Simulation summary

In2AlGaS6 [R3, No. 146]; PET-OMat-S+D3(BJ) (machine-learned potential); bulk modulus B: 81 GPa
InGaTeSe [P2/m, No. 10]; SevenNet-l3i5 (machine-learned potential); bulk modulus B: 33 GPa
K2NaAlP2 [Ibam]; PET-OMat-S (machine-learned potential); bulk modulus B: 25 GPa
Cd2PI [P3m1, No. 156]; DFT (PBEsol); bulk modulus B: 28 GPa
PtZnSn2 [P-3m1, No. 164]; DFT (PBE); bulk modulus B: 71 GPa
Hf3SnGe2Si2O16 [C2, No. 5]; SevenNet-l3i5 (machine-learned potential); bulk modulus B: 209 GPa
CsRbSnI6 [F-43m, No. 216]; PET-MAD-S 1.6 (machine-learned potential); bulk modulus B: 10 GPa
YTaMo2W2 [Imm2]; MACE-MPA-0 (machine-learned potential); bulk modulus B: 193 GPa
HfZrMoW3 [R3m, No. 160]; SevenNet-0 (machine-learned potential); bulk modulus B: 212 GPa
FeCoPtNi [Pmmm, No. 47]; DFT (PBEsol); bulk modulus B: 231 GPa
Mg3Zn3Te5Se [P31m, No. 157]; PET-OMat-S+D3(BJ) (machine-learned potential); bulk modulus B: 43 GPa
cubic scandium(III) nitride; DFT (PBEsol); bulk modulus B: 207 GPa [experimental value: bulk modulus = 221 GPa (powder, synchrotron XRD in a diamond anvil cell to 53.9 GPa)]